DFT results

crystal	space group	functional	remark	magnetic moment [μB/atom]	expt.
perovskite YTiO3	No. 62	r2SCANh	-	0.20	net moment = 0.168 μB/atom (in a field of 7 T along the easy axis, at 5 K, by SQUID magnetometry, on a single crystal)
NiCO3	No. 167	PBE+D3	D3 may have made this false; in its own antiferromagnetic order	0.00	-
Ni2VGa	Fm-3m	optB86b-vdW	-	0.00	-
hexagonal VSi2	-	DFT-r2SCAN	-	0.00	-